First-principles data

NbHfSr2O6 in P4/mmm, No. 123 by DFT (PBE) (remark: doubtful: it includes the strain energy of another functional's geometry) => formation energy from the elements -3.10 eV/atom
Sb2S3, two-dimensional structure, -0.8% uniaxial strain along a shortest lattice vector by HSE06@PBE => computed band gap E_g 1.23 eV
ordered Hf0.5Zr0.5Zn3 in I4mm, No. 107, on the lattice of HfZrAl6 by DFT (PBEsol) => electronic density of states near the Fermi level (within about 0.2 eV) 0.712 states/eV per atom
NaCl-type SnTe by PET-OMAD-S (machine-learned potential) => isotropic shear modulus μ (Hill approximation) 21.77 GPa, Hill Young's modulus E_H 55.97 GPa, single-crystal elastic constant C11 123.5 GPa, single-crystal elastic constant C12 3.61 GPa, single-crystal elastic constant C44 9.26 GPa, ν (Hill average) 0.286; vs experimental value: shear modulus = 20.8 GPa (isotropic average of measured elastic constants), Young's modulus = 51.2 GPa (ultrasonic pulse echo), C11 = 112.5 GPa (298 K), C12 = 7.5 GPa (298 K), C44 = 9.7 GPa (rock salt, 293 K), Poisson's ratio = 0.267 (isotropic average of measured elastic constants)